Relaxed structures from a DFT study of Gd on B's site in BN (F-43m)

They can include metastable forms and reference structures, such as a clean host or a free molecule. Learned potentials proposed many of the starting structures, and made any amorphous part.

A periodic cell (B139GdN140, charge +2), relaxed in r2SCAN with forces of up to 0.36 eV/Å left:
280
Lattice="0 -10.829 -7.2194 10.829 7.2194 0 7.2194 0 10.829" pbc="T T T"
Gd 0.112 -10.732 -7.129
N 2.793 -8.038 -6.289
N 9.687 -4.751 -6.13
N 1.233 -9.593 -5.984
B 3.66 -8.998 -5.383
B 1.835 -7.169 -5.39
B 5.424 -7.214 -5.407
B 7.197 -5.43 -5.405
B 8.956 -3.652 -5.369
B 10.874 -1.702 -5.315
N 4.538 -8.107 -4.49
N 2.729 -6.292 -4.497
N 6.316 -6.318 -4.498
N 4.526 -4.504 -4.511
N 8.078 -4.518 -4.461
N 6.323 -2.703 -4.514
N 9.947 -2.705 -4.517
N 2.791 -9.9 -4.426
N 0.931 -8.039 -4.432
B 1.83 -8.995 -3.559
B 3.623 -7.206 -3.595
B 7.22 -7.224 -3.598
B 1.81 -5.405 -3.604
B 5.416 -5.409 -3.602
B 9.012 -5.426 -3.582
B 3.619 -3.608 -3.614
B 7.202 -3.606 -3.588
B 10.829 -3.604 -3.599
B 9.018 -1.796 -3.605
B 10.822 0.043 -3.57
N 2.723 -8.102 -2.682
N 6.327 -8.121 -2.694
N 4.521 -6.31 -2.698
N 8.12 -6.322 -2.692
N 2.722 -4.515 -2.708
N 6.314 -4.509 -2.693
N 9.927 -4.509 -2.704
N 4.529 -2.71 -2.712
N 8.124 -2.701 -2.704
N 11.735 -2.696 -2.704
N 6.321 -0.901 -2.708
N 9.925 -0.893 -2.702
N 8.119 0.901 -2.709
N 11.736 0.925 -2.687
B 3.615 -9.019 -1.794
B 5.42 -7.213 -1.802
B 3.615 -5.413 -1.798
B 7.221 -5.407 -1.799
B 10.828 -5.415 -1.801
B 1.813 -3.632 -1.821
B 5.42 -3.609 -1.798
B 9.024 -3.604 -1.801
B 12.627 -3.61 -1.806
B 3.637 -1.817 -1.818
B 7.22 -1.8 -1.801
B 10.824 -1.797 -1.799
B 5.417 0 -1.806
B 9.016 0.004 -1.799
B 12.634 0.015 -1.788
B 7.214 1.8 -1.807
B 10.821 1.814 -1.797
N 1.09 -1.149 -1.147
N 4.513 -8.11 -0.904
N 8.127 -8.123 -0.897
N 2.709 -6.305 -0.894
N 6.322 -6.305 -0.906
N 9.929 -6.317 -0.899
N 4.526 -4.517 -0.899
N 8.126 -4.507 -0.899
N 11.728 -4.511 -0.905
N 2.757 -2.752 -0.911
N 6.321 -2.704 -0.898
N 9.927 -2.702 -0.902
N 13.521 -2.703 -0.917
N 4.515 -0.903 -0.901
N 8.121 -0.899 -0.899
N 11.728 -0.894 -0.902
N 6.314 0.899 -0.901
N 9.923 0.906 -0.9
N 8.113 2.697 -0.905
N 11.731 2.711 -0.901
N 9.919 4.497 -0.909
B 5.399 -9.016 -0.021
B 3.605 -7.21 0.001
B 7.225 -7.196 -0.017
B 5.42 -5.408 0.003
B 9.03 -5.409 0.001
B 12.628 -5.417 -0.004
B 3.632 -3.628 0.006
B 7.223 -3.606 0.004
B 10.828 -3.605 -0.001
B 14.407 -3.612 -0.029
B 1.85 -1.874 -0.037
B 5.418 -1.805 0.005
B 9.022 -1.801 0.003
B 12.623 -1.799 -0.004
B 3.621 0.002 0.006
B 7.217 -0.001 0.004
B 10.822 0.005 0.003
B 5.413 1.799 0.001
B 9.015 1.801 0.002
B 12.629 1.811 0.006
B 7.188 3.579 -0.001
B 10.817 3.601 -0.003
B 8.949 5.34 0.012
N 15.285 -2.705 0.844
N 6.312 -8.075 0.86
N 4.508 -6.302 0.9
N 8.129 -6.313 0.904
N 11.731 -6.318 0.899
N 2.706 -4.506 0.907
N 6.323 -4.509 0.906
N 9.931 -4.508 0.901
N 13.527 -4.515 0.892
N 4.516 -2.706 0.909
N 8.125 -2.705 0.905
N 11.73 -2.703 0.898
N 2.704 -0.883 0.904
N 6.318 -0.903 0.907
N 9.926 -0.9 0.903
N 13.524 -0.89 0.895
N 4.516 0.905 0.914
N 8.119 0.9 0.906
N 11.726 0.91 0.903
N 6.303 2.691 0.908
N 9.919 2.705 0.906
N 8.064 4.453 0.906
N 11.721 4.513 0.896
B 7.182 -8.98 1.736
B 16.172 -3.599 1.731
B 5.401 -7.192 1.793
B 9.034 -7.213 1.8
B 7.224 -5.41 1.806
B 10.833 -5.409 1.798
B 5.418 -3.609 1.811
B 9.027 -3.607 1.804
B 12.63 -3.607 1.797
B 3.614 -1.81 1.815
B 7.221 -1.806 1.808
B 10.828 -1.801 1.805
B 14.41 -1.792 1.783
B 5.42 -0.004 1.814
B 9.023 -0.001 1.809
B 12.623 0.01 1.804
B 7.214 1.795 1.812
B 10.822 1.805 1.809
B 14.432 1.813 1.808
B 9.002 3.581 1.817
B 12.631 3.607 1.811
B 1.905 0.049 1.91
B 10.785 5.345 1.854
N 6.082 -9.741 2.467
N 8.126 -8.124 2.726
N 6.32 -6.314 2.707
N 9.937 -6.311 2.706
N 4.512 -4.509 2.709
N 8.128 -4.511 2.707
N 11.737 -4.509 2.703
N 15.328 -4.518 2.699
N 6.321 -2.709 2.711
N 9.93 -2.706 2.706
N 13.536 -2.704 2.698
N 4.519 -0.905 2.717
N 8.124 -0.904 2.71
N 11.732 -0.899 2.705
N 15.294 -0.849 2.696
N 6.318 0.898 2.716
N 9.926 0.901 2.711
N 13.522 0.92 2.707
N 8.116 2.693 2.72
N 11.727 2.71 2.711
N 13.532 4.517 2.708
N 11.73 6.337 2.704
N 9.916 4.466 2.757
B 7.223 -7.208 3.611
B 10.871 -7.18 3.605
B 5.413 -5.411 3.609
B 9.032 -5.408 3.605
B 12.643 -5.407 3.604
B 7.222 -3.611 3.609
B 10.834 -3.606 3.604
B 14.43 -3.613 3.599
B 5.419 -1.812 3.614
B 9.027 -1.806 3.609
B 12.634 -1.8 3.604
B 16.174 -1.757 3.561
B 7.222 -0.006 3.615
B 10.83 0.001 3.611
B 14.416 0.026 3.605
B 5.431 1.806 3.627
B 9.023 1.795 3.62
B 12.628 1.811 3.612
B 10.827 3.587 3.636
B 14.437 3.609 3.612
B 12.636 5.411 3.617
B 9.126 -8.922 3.658
B 3.649 -0.005 3.653
N 8.134 -6.313 4.515
N 11.757 -6.295 4.517
N 6.319 -4.515 4.508
N 9.937 -4.511 4.508
N 13.542 -4.511 4.512
N 4.511 -2.711 4.511
N 8.127 -2.712 4.51
N 11.74 -2.706 4.505
N 15.344 -2.715 4.499
N 6.321 -0.908 4.516
N 9.932 -0.904 4.511
N 13.54 -0.9 4.508
N 17.166 -0.906 4.509
N 4.535 0.906 4.537
N 8.124 0.895 4.52
N 11.733 0.903 4.513
N 15.341 0.906 4.512
N 9.927 2.694 4.528
N 13.535 2.711 4.513
N 11.732 4.512 4.516
N 13.539 6.316 4.516
B 7.218 -5.416 5.408
B 10.845 -5.398 5.416
B 5.411 -3.615 5.409
B 9.029 -3.614 5.404
B 12.64 -3.603 5.411
B 7.221 -1.814 5.411
B 10.838 -1.805 5.404
B 14.437 -1.799 5.412
B 5.422 -0.006 5.424
B 9.028 -0.007 5.415
B 12.64 0.003 5.409
B 16.237 0.006 5.417
B 7.225 1.801 5.421
B 10.832 1.8 5.421
B 14.437 1.809 5.415
B 9.027 3.605 5.424
B 12.634 3.609 5.419
B 14.436 5.407 5.415
N 8.128 -4.527 6.301
N 6.314 -2.718 6.307
N 9.941 -2.715 6.303
N 8.126 -0.912 6.315
N 11.748 -0.904 6.304
N 15.346 -0.903 6.313
N 6.321 0.901 6.322
N 9.931 0.898 6.319
N 13.54 0.903 6.315
N 17.146 0.906 6.318
N 11.733 2.706 6.32
N 15.339 2.707 6.315
N 13.535 4.51 6.317
N 15.336 6.311 6.311
B 7.214 -3.64 7.188
B 9.035 -1.827 7.19
B 12.643 -1.802 7.213
B 7.216 -0.011 7.21
B 10.855 0 7.197
B 14.437 0.002 7.219
B 9.03 1.804 7.216
B 12.638 1.806 7.218
B 16.234 1.805 7.217
B 10.832 3.61 7.218
B 14.435 3.607 7.217
B 16.235 5.403 7.207
N 8.128 -2.768 8.062
N 6.312 -0.913 8.108
N 9.978 -0.915 8.075
N 8.117 0.891 8.121
N 11.736 0.903 8.121
N 9.928 2.704 8.126
N 13.537 2.706 8.119
N 17.14 2.701 8.115
N 15.337 4.507 8.117
B 7.227 -1.88 8.95
B 9.07 -0.04 8.954
B 10.835 1.809 9.018
B 12.634 3.608 9.016
B 16.231 3.598 9.017
B 14.427 5.407 9.013
N 9.924 0.901 9.947
N 11.736 2.71 9.926
N 13.531 4.506 9.921

A periodic cell (B139GdN140, charge +1, atomic moments summing to 0.9 μB), relaxed in r2SCAN with forces of up to 0.22 eV/Å left:
280
Lattice="0 -10.829 -7.2194 10.829 7.2194 0 7.2194 0 10.829" pbc="T T T"
Gd 10.785 -3.662 -7.066
N 2.78 -8.052 -6.312
N 1.18 -9.649 -6.097
N 9.588 -4.847 -6.014
B 3.643 -9.004 -5.4
B 1.831 -7.182 -5.405
B 5.411 -7.223 -5.408
B 7.171 -5.441 -5.391
B 10.876 -1.716 -5.357
B 8.917 -3.645 -5.324
N 2.762 -9.914 -4.453
N 0.916 -8.062 -4.456
N 4.523 -8.116 -4.496
N 2.721 -6.302 -4.503
N 6.299 -6.329 -4.493
N 4.517 -4.509 -4.509
N 6.317 -2.705 -4.511
N 9.931 -2.722 -4.521
N 8.05 -4.534 -4.438
B 1.818 -9.005 -3.577
B 3.614 -7.212 -3.599
B 7.21 -7.231 -3.593
B 1.808 -5.41 -3.607
B 5.404 -5.413 -3.597
B 8.999 -5.438 -3.559
B 3.616 -3.611 -3.612
B 7.182 -3.603 -3.573
B 10.824 -3.61 -3.598
B 9.017 -1.797 -3.605
B 10.827 0.03 -3.582
N 2.711 -8.11 -2.692
N 6.316 -8.126 -2.696
N 4.51 -6.314 -2.7
N 8.109 -6.329 -2.684
N 2.714 -4.518 -2.708
N 6.302 -4.51 -2.689
N 9.92 -4.516 -2.701
N 4.523 -2.712 -2.712
N 8.117 -2.704 -2.702
N 11.727 -2.704 -2.707
N 6.318 -0.902 -2.708
N 9.922 -0.899 -2.705
N 8.119 0.9 -2.709
N 11.73 0.92 -2.691
B 3.609 -9.02 -1.799
B 5.413 -7.215 -1.802
B 3.611 -5.415 -1.799
B 7.211 -5.41 -1.794
B 10.829 -5.418 -1.798
B 1.815 -3.631 -1.814
B 5.411 -3.609 -1.794
B 9.02 -3.606 -1.797
B 12.628 -3.61 -1.806
B 3.635 -1.814 -1.819
B 7.216 -1.8 -1.799
B 10.823 -1.801 -1.801
B 5.417 0 -1.807
B 9.017 0.001 -1.801
B 12.63 0.011 -1.793
B 7.215 1.799 -1.809
B 10.823 1.81 -1.797
N 1.117 -1.093 -1.124
N 4.505 -8.112 -0.906
N 8.125 -8.123 -0.901
N 2.702 -6.31 -0.896
N 6.316 -6.304 -0.908
N 9.928 -6.318 -0.901
N 4.519 -4.519 -0.897
N 8.121 -4.508 -0.9
N 11.729 -4.512 -0.904
N 2.754 -2.754 -0.905
N 6.316 -2.706 -0.898
N 9.924 -2.704 -0.902
N 13.521 -2.706 -0.914
N 4.516 -0.904 -0.903
N 8.118 -0.901 -0.899
N 11.725 -0.898 -0.902
N 6.315 0.899 -0.902
N 9.92 0.902 -0.899
N 8.112 2.697 -0.903
N 11.727 2.71 -0.896
N 9.921 4.508 -0.889
B 5.406 -9.009 -0.021
B 3.603 -7.211 0.001
B 7.221 -7.195 -0.021
B 5.417 -5.41 0.001
B 9.028 -5.409 0
B 12.633 -5.417 -0.003
B 3.628 -3.629 0.004
B 7.22 -3.606 0.005
B 10.828 -3.607 -0.001
B 14.416 -3.609 -0.023
B 1.866 -1.856 -0.048
B 5.416 -1.805 0.004
B 9.022 -1.803 0.003
B 12.624 -1.801 -0.004
B 3.62 0.004 -0.004
B 7.215 -0.003 0.003
B 10.822 0.001 0.003
B 5.408 1.796 -0.001
B 9.014 1.796 0.002
B 12.629 1.807 0.007
B 7.177 3.567 -0.004
B 10.818 3.597 0.005
B 8.918 5.31 0.024
N 6.316 -8.067 0.851
N 4.504 -6.303 0.899
N 8.127 -6.308 0.897
N 11.732 -6.317 0.897
N 2.702 -4.51 0.908
N 6.319 -4.51 0.904
N 9.93 -4.508 0.9
N 13.532 -4.514 0.898
N 4.514 -2.709 0.908
N 8.122 -2.706 0.905
N 11.73 -2.705 0.9
N 15.292 -2.7 0.854
N 2.708 -0.893 0.898
N 6.315 -0.905 0.907
N 9.924 -0.902 0.905
N 13.523 -0.894 0.896
N 4.512 0.9 0.908
N 8.115 0.897 0.907
N 11.724 0.905 0.906
N 6.296 2.684 0.908
N 9.914 2.698 0.912
N 8.039 4.43 0.924
N 11.711 4.513 0.903
B 7.198 -8.965 1.739
B 16.197 -3.572 1.74
B 5.406 -7.192 1.789
B 9.034 -7.209 1.796
B 7.224 -5.409 1.803
B 10.834 -5.409 1.798
B 5.417 -3.61 1.809
B 9.027 -3.608 1.804
B 12.632 -3.609 1.8
B 3.614 -1.809 1.811
B 7.22 -1.807 1.809
B 10.828 -1.804 1.805
B 14.415 -1.792 1.789
B 5.415 -0.006 1.811
B 9.021 -0.005 1.809
B 12.625 0.005 1.805
B 7.206 1.786 1.813
B 10.823 1.798 1.812
B 14.433 1.811 1.808
B 8.992 3.556 1.83
B 12.633 3.605 1.813
B 1.89 0.046 1.866
B 10.788 5.308 1.898
N 6.128 -9.713 2.484
N 8.13 -8.11 2.705
N 6.319 -6.311 2.703
N 9.938 -6.307 2.701
N 4.511 -4.511 2.709
N 8.126 -4.51 2.706
N 11.736 -4.509 2.704
N 15.339 -4.515 2.718
N 6.319 -2.71 2.71
N 9.929 -2.707 2.706
N 13.535 -2.706 2.704
N 4.515 -0.907 2.715
N 8.121 -0.906 2.711
N 11.731 -0.902 2.707
N 15.295 -0.853 2.697
N 6.312 0.893 2.717
N 9.924 0.897 2.713
N 13.524 0.914 2.708
N 8.105 2.681 2.726
N 11.727 2.704 2.715
N 13.532 4.513 2.707
N 11.712 6.323 2.701
N 9.899 4.439 2.782
B 9.114 -8.936 3.625
B 7.23 -7.206 3.601
B 10.866 -7.185 3.606
B 5.416 -5.412 3.609
B 9.033 -5.409 3.604
B 12.638 -5.409 3.607
B 7.223 -3.611 3.609
B 10.834 -3.608 3.606
B 14.429 -3.613 3.608
B 5.418 -1.811 3.614
B 9.027 -1.808 3.61
B 12.634 -1.804 3.607
B 16.195 -1.741 3.557
B 3.636 -0.003 3.64
B 7.219 -0.008 3.616
B 10.83 -0.004 3.612
B 14.419 0.022 3.606
B 5.42 1.801 3.623
B 9.021 1.786 3.624
B 12.632 1.804 3.613
B 10.83 3.571 3.648
B 14.44 3.607 3.613
B 12.638 5.407 3.616
N 8.131 -6.313 4.51
N 11.752 -6.299 4.514
N 6.319 -4.514 4.51
N 9.934 -4.511 4.508
N 13.536 -4.514 4.517
N 4.511 -2.711 4.512
N 8.125 -2.711 4.511
N 11.737 -2.708 4.508
N 15.344 -2.722 4.507
N 6.319 -0.908 4.516
N 9.93 -0.906 4.512
N 13.54 -0.902 4.508
N 17.16 -0.898 4.503
N 4.524 0.901 4.531
N 8.121 0.893 4.52
N 11.734 0.899 4.512
N 15.341 0.906 4.511
N 9.924 2.687 4.532
N 13.536 2.707 4.513
N 11.731 4.507 4.517
N 13.535 6.313 4.514
B 7.222 -5.416 5.409
B 10.839 -5.403 5.415
B 5.415 -3.613 5.412
B 9.029 -3.615 5.407
B 12.633 -3.607 5.416
B 7.222 -1.811 5.414
B 10.837 -1.807 5.407
B 14.436 -1.799 5.415
B 5.421 -0.004 5.423
B 9.029 -0.007 5.416
B 12.641 -0.002 5.409
B 16.242 0.007 5.415
B 7.223 1.801 5.421
B 10.833 1.794 5.422
B 14.44 1.806 5.415
B 9.025 3.6 5.428
B 12.638 3.606 5.419
B 14.439 5.407 5.416
N 8.125 -4.524 6.305
N 6.316 -2.713 6.313
N 9.937 -2.716 6.305
N 8.127 -0.909 6.315
N 11.749 -0.904 6.302
N 15.344 -0.904 6.313
N 6.319 0.902 6.32
N 9.934 0.897 6.315
N 13.54 0.901 6.314
N 17.145 0.906 6.318
N 11.734 2.705 6.317
N 15.34 2.707 6.316
N 13.537 4.509 6.318
N 15.338 6.313 6.314
B 7.221 -3.633 7.197
B 9.042 -1.818 7.195
B 12.638 -1.802 7.215
B 7.226 0 7.214
B 10.857 -0.005 7.195
B 14.438 0.001 7.219
B 9.032 1.804 7.215
B 12.639 1.804 7.216
B 16.238 1.805 7.219
B 10.832 3.609 7.217
B 14.439 3.607 7.217
B 16.242 5.41 7.214
N 8.128 -2.758 8.075
N 6.322 -0.9 8.117
N 9.983 -0.908 8.069
N 8.127 0.901 8.113
N 11.741 0.903 8.116
N 9.931 2.708 8.119
N 13.539 2.706 8.118
N 17.141 2.704 8.122
N 15.341 4.511 8.122
B 7.257 -1.853 8.961
B 9.086 -0.027 8.958
B 10.84 1.809 9.016
B 12.634 3.608 9.015
B 16.235 3.601 9.019
B 14.432 5.408 9.016
N 9.94 0.906 9.926
N 11.74 2.711 9.921
N 13.532 4.507 9.922

A periodic cell (B63GdN64, charge +2), relaxed in HSE06 with forces of up to 0.22 eV/Å left:
128
Lattice="-7.2194 0 7.2194 0 7.2194 7.2194 -7.2194 7.2194 0" pbc="T T T"
B -3.612 3.609 0.005
Gd -7.136 7.339 0.207
B -1.813 3.609 1.806
B -3.607 5.404 1.805
N -2.709 2.698 2.695
N -4.519 4.508 2.695
N -6.324 6.34 2.682
N -8.097 8.112 2.682
B -3.617 0.004 3.612
B -1.814 1.807 3.604
B -7.213 3.603 3.611
B -3.616 3.602 3.6
B -0.013 3.624 3.622
B -9.029 5.41 3.628
B -5.412 5.403 3.603
B -1.816 5.401 3.595
B -7.216 7.22 3.617
B -3.597 7.202 3.62
B -5.394 9.044 3.653
N -4.518 2.699 4.503
N -6.318 4.511 4.504
N -2.718 4.5 4.497
N -8.12 6.317 4.507
N -4.522 6.309 4.499
N -9.926 8.12 4.503
N -6.314 8.124 4.508
N -8.127 9.917 4.5
B -1.87 7.207 5.349
B -3.608 1.805 5.399
B -9.025 3.623 5.413
B -5.413 3.608 5.399
B -1.818 3.592 5.395
B -10.817 5.414 5.414
B -7.217 5.415 5.414
B -3.628 5.398 5.395
B -0.005 5.356 5.357
B -9.022 7.221 5.415
B -5.418 7.213 5.413
B -7.224 9.021 5.414
B -3.622 9.023 5.412
B -5.416 10.821 5.413
N -6.317 2.697 6.33
N -8.119 4.512 6.315
N -4.521 4.503 6.305
N -9.925 6.319 6.316
N -6.319 6.314 6.312
N -2.733 6.298 6.299
N -11.736 8.121 6.328
N -8.123 8.12 6.312
N -4.517 8.117 6.31
N -9.933 9.918 6.305
N -6.321 9.922 6.311
N -8.139 11.707 6.3
B -7.214 3.621 7.219
B -3.602 3.617 7.189
B -1.885 5.333 7.187
B -9.021 5.416 7.221
B -5.419 5.415 7.213
B -10.815 7.223 7.219
B -7.221 7.217 7.217
B -3.629 7.205 7.206
B -9.023 9.019 7.213
B -5.421 9.018 7.217
B -12.526 9.125 7.229
B -7.232 10.811 7.207
N -8.1 2.695 8.113
N -9.927 4.509 8.118
N -6.313 4.514 8.123
N -11.737 6.335 8.116
N -8.122 6.315 8.118
N -4.518 6.31 8.117
N -9.923 8.125 8.123
N -6.32 8.118 8.117
N -2.715 8.106 8.106
N -8.127 9.921 8.117
N -4.516 9.922 8.116
N -9.971 11.686 8.131
N -6.331 11.724 8.107
N -11.663 9.993 8.155
N -8.389 13.269 8.266
N -13.161 8.481 8.44
B -5.397 3.657 9.045
B -7.224 5.416 9.022
B -3.631 5.409 9.028
B -9.021 7.214 9.022
B -5.422 7.217 9.02
B -10.78 9.041 9.045
B -7.221 9.017 9.019
B -3.623 9.022 9.023
B -9.029 10.807 9.027
B -5.416 10.816 9.022
B -1.887 7.185 9.056
B -12.519 7.253 9.115
B -14.396 9.136 9.12
B -7.25 12.554 9.052
N -8.127 4.505 9.917
N -9.932 6.31 9.917
N -6.32 6.313 9.922
N -8.126 8.119 9.922
N -4.517 8.118 9.921
N -9.912 9.932 9.939
N -6.32 9.921 9.921
N -11.726 11.745 9.939
N -11.663 8.149 9.989
N -13.509 9.993 9.989
N -8.131 11.701 9.955
N -9.959 13.527 9.957
B -5.418 5.415 10.824
B -7.23 7.208 10.817
B -9.025 9.021 10.821
B -5.417 9.02 10.819
B -10.823 10.835 10.838
N -8.135 6.303 11.711
N -9.961 8.119 11.697
N -6.329 8.109 11.725
N -11.724 9.935 11.745
N -8.125 9.952 11.707
N -13.541 11.702 11.702
N -9.924 11.735 11.736
N -11.706 13.534 11.709
B -7.251 9.046 12.575
B -12.61 14.405 12.581
N -8.341 8.258 13.32
N -13.404 13.338 13.34
N -9.953 9.954 13.531
N -11.705 11.708 13.533
B -9.088 9.055 14.404
B -12.606 12.579 14.405

A periodic cell (B63GdN64, charge +2), relaxed in HSE06 with forces of up to 0.35 eV/Å left:
128
Lattice="-7.2194 0 7.2194 0 7.2194 7.2194 -7.2194 7.2194 0" pbc="T T T"
Gd -7.221 7.223 0.227
N -2.708 2.705 2.696
N -4.513 4.511 2.696
N -6.329 6.327 2.686
N -8.111 8.109 2.687
B -3.623 0.009 3.617
B -1.819 1.817 3.613
B -7.209 3.595 3.617
B -3.611 3.608 3.603
B -0.012 3.624 3.618
B -9.037 5.401 3.641
B -5.402 5.4 3.612
B -7.22 7.218 3.622
B -3.596 7.207 3.618
B -5.402 9.036 3.642
N -4.512 2.706 4.501
N -6.314 4.512 4.503
N -2.709 4.509 4.5
N -8.123 6.316 4.507
N -4.514 6.312 4.504
N -9.926 8.124 4.504
N -6.317 8.121 4.507
N -8.126 9.924 4.504
B -3.604 1.811 5.4
B -9.026 3.619 5.411
B -5.407 3.614 5.4
B -1.812 3.604 5.4
B -10.82 5.412 5.411
B -7.216 5.414 5.415
B -3.615 5.407 5.4
B -9.024 7.222 5.415
B -5.416 7.214 5.415
B -7.224 9.022 5.415
B -3.621 9.025 5.41
B -5.413 10.818 5.411
N -6.312 2.708 6.314
N -8.119 4.512 6.312
N -4.512 4.511 6.305
N -9.926 6.319 6.312
N -6.317 6.314 6.311
N -2.712 6.31 6.313
N -11.729 8.126 6.314
N -8.124 8.121 6.311
N -4.514 8.118 6.311
N -9.927 9.926 6.305
N -6.321 9.924 6.311
N -8.128 11.727 6.313
B -5.32 1.897 7.197
B -7.211 3.622 7.212
B -3.61 3.609 7.192
B -1.898 5.321 7.194
B -9.02 5.418 7.217
B -5.417 5.415 7.214
B -10.816 7.227 7.212
B -7.22 7.218 7.217
B -3.625 7.209 7.212
B -9.023 9.021 7.214
B -5.419 9.019 7.218
B -7.229 10.813 7.212
B -3.611 10.828 7.217
N -8.107 2.705 8.11
N -9.925 4.513 8.116
N -6.313 4.513 8.118
N -11.732 6.331 8.11
N -8.121 6.316 8.116
N -4.515 6.311 8.119
N -9.925 8.125 8.118
N -6.319 8.119 8.117
N -2.708 8.107 8.11
N -8.127 9.923 8.119
N -4.515 9.923 8.117
N -11.68 9.977 8.135
N -9.977 11.68 8.136
N -6.331 11.73 8.11
N -13.2 8.454 8.387
N -8.451 13.207 8.374
B -9.03 3.619 9.024
B -5.404 3.645 9.034
B -10.82 5.409 9.024
B -7.22 5.419 9.02
B -3.646 5.403 9.035
B -9.019 7.218 9.02
B -5.42 7.219 9.021
B -10.793 9.034 9.034
B -7.219 9.018 9.021
B -3.62 9.028 9.023
B -9.036 10.793 9.034
B -5.409 10.818 9.024
B -7.207 1.911 9.098
B -12.527 7.23 9.097
B -1.913 7.206 9.095
B -7.231 12.526 9.093
N -8.124 4.512 9.919
N -9.926 6.315 9.919
N -6.317 6.315 9.921
N -8.123 8.121 9.921
N -4.513 8.122 9.919
N -9.925 9.923 9.932
N -6.316 9.925 9.919
N -11.735 11.733 9.932
N -11.685 8.138 9.969
N -13.519 9.972 9.969
N -8.14 11.686 9.966
N -9.972 13.518 9.967
B -9.025 5.414 10.82
B -5.415 5.414 10.82
B -7.22 7.219 10.817
B -9.024 9.023 10.819
B -5.415 9.023 10.819
B -10.829 10.829 10.837
N -8.122 6.317 11.717
N -9.957 8.12 11.698
N -6.317 8.12 11.718
N -11.731 9.927 11.736
N -8.122 9.955 11.699
N -13.538 11.702 11.7
N -9.928 11.73 11.737
N -11.702 13.536 11.699
B -7.199 5.378 12.576
B -9.062 7.24 12.574
B -5.379 7.196 12.573
B -7.242 9.058 12.572
N -8.296 8.289 13.332
N -13.368 13.367 13.335
N -9.956 9.955 13.532
N -11.704 11.702 13.532
B -9.075 9.069 14.387
B -12.589 12.585 14.388

A periodic cell (B63GdN64, charge +1, net moment 1 μB), relaxed in HSE06 with forces of up to 0.31 eV/Å left:
128
Lattice="-7.2194 0 7.2194 0 7.2194 7.2194 -7.2194 7.2194 0" pbc="T T T"
Gd -7.254 7.172 0.192
N -2.703 2.703 2.693
N -4.512 4.512 2.694
N -6.332 6.325 2.685
N -8.11 8.103 2.685
B -1.808 1.808 3.603
B -3.608 3.607 3.6
B -9.038 5.397 3.641
B -5.408 5.407 3.603
B -7.22 7.216 3.613
B -5.404 9.031 3.628
N -4.508 2.707 4.498
N -6.313 4.513 4.5
N -2.706 4.51 4.5
N -8.122 6.312 4.507
N -4.514 6.312 4.501
N -9.921 8.122 4.501
N -6.316 8.118 4.506
N -8.122 9.921 4.502
B -3.602 1.807 5.401
B -9.024 3.616 5.41
B -5.408 3.613 5.401
B -1.808 3.602 5.399
B -10.818 5.41 5.409
B -7.215 5.412 5.412
B -3.614 5.407 5.399
B -9.022 7.219 5.412
B -5.415 7.213 5.41
B -7.222 9.02 5.411
B -3.619 9.023 5.409
B -5.412 10.816 5.408
N -6.309 2.714 6.309
N -8.118 4.512 6.31
N -4.511 4.512 6.303
N -9.922 6.316 6.31
N -6.316 6.314 6.309
N -2.711 6.311 6.316
N -11.72 8.126 6.308
N -8.12 8.119 6.309
N -4.514 8.116 6.311
N -9.922 9.924 6.303
N -6.319 9.921 6.311
N -8.123 11.726 6.317
B -7.209 3.617 7.209
B -3.611 3.604 7.2
B -9.02 5.415 7.216
B -5.415 5.412 7.211
B -10.817 7.225 7.209
B -7.219 7.216 7.215
B -3.621 7.209 7.213
B -9.022 9.019 7.211
B -5.417 9.018 7.216
B -12.55 9.104 7.222
B -7.226 10.815 7.212
B -9.119 12.537 7.219
N -8.107 2.706 8.107
N -9.923 4.511 8.115
N -6.312 4.513 8.116
N -11.729 6.328 8.107
N -8.119 6.316 8.114
N -4.516 6.31 8.118
N -9.922 8.123 8.117
N -6.317 8.118 8.115
N -2.706 8.103 8.109
N -8.125 9.92 8.118
N -4.513 9.923 8.114
N -11.677 9.978 8.123
N -9.982 11.672 8.132
N -6.333 11.731 8.108
N -13.248 8.406 8.329
N -8.46 13.199 8.398
B -9.023 3.612 9.018
B -5.403 3.63 9.028
B -10.822 5.412 9.018
B -7.218 5.415 9.018
B -3.645 5.397 9.034
B -9.02 7.216 9.019
B -5.418 7.218 9.019
B -10.805 9.032 9.028
B -7.218 9.018 9.019
B -3.614 9.025 9.021
B -9.039 10.79 9.034
B -5.41 10.822 9.021
B -12.545 7.263 9.074
B -14.393 9.109 9.073
B -7.25 12.531 9.099
B -9.124 14.406 9.098
N -8.121 4.51 9.917
N -9.924 6.313 9.917
N -6.315 6.314 9.919
N -8.121 8.12 9.919
N -4.511 8.121 9.916
N -9.925 9.918 9.932
N -6.314 9.925 9.916
N -11.736 11.728 9.931
N -11.685 8.128 9.966
N -13.527 9.969 9.965
N -8.137 11.676 9.973
N -9.979 13.517 9.973
B -7.22 3.615 10.83
B -9.023 5.412 10.818
B -5.413 5.411 10.819
B -10.82 7.215 10.831
B -7.216 7.219 10.818
B -3.62 7.222 10.835
B -9.024 9.022 10.82
B -5.411 9.023 10.818
B -10.831 10.824 10.834
B -7.213 10.814 10.835
N -8.117 6.317 11.718
N -9.956 8.117 11.699
N -6.314 8.121 11.715
N -11.73 9.924 11.733
N -8.118 9.955 11.696
N -13.537 11.698 11.698
N -9.929 11.725 11.736
N -11.697 13.535 11.694
B -9.059 7.248 12.576
B -7.239 9.064 12.579
B -14.406 12.596 12.575
B -12.587 14.415 12.577
N -8.293 8.305 13.327
N -13.343 13.361 13.322
N -9.956 9.954 13.532
N -11.699 11.697 13.531
B -9.064 9.072 14.387
B -10.827 10.826 14.434
B -12.58 12.59 14.386
